Simulation summary

Ni4B3 [C2/c], (11-1) face by the study of adsorption in HSE06+D4 (starting from r2SCAN's structures) → H* adsorption energy ΔE_ads (hybrid DFT, HSE06+D4) -0.47 eV, CO adsorption energy (HSE06+D4) -1.75 eV, HSE06+D4 adsorption energy difference ΔE_H* − ΔE_CO* 1.28 eV
AlGa2Ir [P63/mmc] by DFT (r2SCAN) → crystallographic density D_x 9.50 g/cm³, decomposition energy (negative if stable) 121 meV per atom, crystal binding energy relative to isolated atoms 4.51 eV/atom, DOS(E_F) 0.25 per eV per atom
ScNdSrGeO6 [Pc] by hybrid DFT (HSE06) (remark: 4f levels left out) → theoretical E_g 6.13 eV
MgLaSrPN4 [I-4] by an estimate of Ce³⁺'s light (r2SCAN+U ΔSCF and a learned potential's force constants) → estimated Ce³⁺ Stokes shift 0.31 eV, estimated PL linewidth of each Ce(III) doublet component at T = 300 K 225 meV
CdAl3PbAs5 [P1], (011) surface by DFT (r2SCAN) (remark: may be polar) → surface energy 0.71 J/m²
ReTi3Sc4N8 [R-3m] by DFT (r2SCAN) → volume per atom 10.3 A^3/atom
InBe8Zn6CuS16 [R3m] by DFT (r2SCAN) → K_0 84 GPa
YSbBr3 [P-3] by r2SCAN+rVV10 → ΔE_f -1.69 eV/atom
Mg3CaLiN3 [R3m] by r2SCAN+rVV10 → crystallographic density D_x 2.82 g/cm³, decomposition energy (negative if stable) 9 meV per atom, crystal binding energy relative to isolated atoms 3.90 eV/atom
Zr3C2Po [P63/mmc] by DFT (r2SCAN) → theoretical E_g 0.00 eV
GaHfRh2 [I4/mmm] by DFT (r2SCAN) → magnetic moment per atom 0.00 μ_B/atom
SnGaZnAs3 [Imm2] by QSGW with the vertex → quasiparticle band gap from QSGW including vertex corrections 0.59 eV, E_g^dir (QSGW + vertex) 0.59 eV
Sn7BeCo16Fe8 [Fm-3m] by DFT (r2SCAN) → highest magnetic moment on any atom 3.17 Bohr magnetons, magnetisation μ_0M 1.31 T, Fermi-level spin polarization magnitude 100 %, FM stabilisation energy against the most favourable competing order 133 meV per magnetic atom
BiTa3Te5 [Cm] by r2SCAN+D4 → K_0 38 GPa
vanadia [C2/m] by r2SCAN+D4 → volume per atom 13.1 A^3/atom [lab value: V2O5 (Pmmn): volume 12.91 Å³/atom (diffraction)]
PrCo2Ge2 [I4/mmm], (001) surface by PET-MAD → machine learning force field (MLFF) energy of nondissociative H2 adsorption at MLFF-relaxed geometries -0.08 eV
Ir7Sc [Fm-3m] by DFT (r2SCAN) → ΔE_f -0.39 eV/atom
MgAl2Te4 [P-3m1] by DFT (r2SCAN) → K_0 21 GPa
Co5Na2O10 [P1] by r2SCAN+U+rVV10 → theoretical E_g (direct) 1.49 eV
6H hexagonal perovskite barium metagermanate by DFT (r2SCAN) → volume per atom 12.4 A^3/atom
Li3Ni2ZnAs3 [Amm2] by r2SCAN+rVV10 → magnetic moment per atom 0.00 μ_B/atom
Al2Ba2S5 [C2/c], Fe_Al center by derived from HSE06, and from the study of a defect (r2SCAN, against HSE06's band edges) → distance of the Fe acceptor transition level from the nearest band edge 2.06 eV
Ru9Ba5O28 [P1] by DFT (r2SCAN) → highest magnetic moment on any atom 1.38 Bohr magnetons, magnetisation μ_0M 0.04 T
LuAlO3 [R3c] by G0W0@r2SCAN (with r2SCAN's spin-orbit coupling added) → smallest direct bandgap in single-shot GW (G₀W₀) with spin–orbit effects 7.89 eV, theoretical offset of the smallest direct gap above the band gap in G0W0 with SOC 0.00 eV
Cs2MoS4 [Pnma] by r2SCAN+rVV10 → crystallographic density D_x 3.55 g/cm³, crystal binding energy relative to isolated atoms 4.03 eV/atom
Cs2ZnSe2 [C2/m] by r2SCAN+rVV10 → ΔE_f -1.11 eV/atom
TlGa2B3O9 [C2/c], (10-2) face by r2SCAN+rVV10 → ionization potential (semilocal DFT) 7.93 eV, χ (semilocal DFT) 4.80 eV
Tc8Pt32C [R-3m], no spin by DFT (r2SCAN) → crystallographic density D_x 19.19 g/cm³, crystal binding energy relative to isolated atoms 5.89 eV/atom, DOS(E_F) 1.366 per eV per atom
Ir2W2C [P63/mmc], (0001) face by DFT (r2SCAN) → vacuum work function 4.53 eV
MnMg5CaO8 [Immm] by hybrid DFT (HSE06) → volume per atom 10.4 A^3/atom
SrTl4Te3 [I4/mcm] by r2SCAN+rVV10 → K_0 31 GPa
Zr4Sr23GeO32 [Cm] by PBE0 → ΔE_f -2.93 eV/atom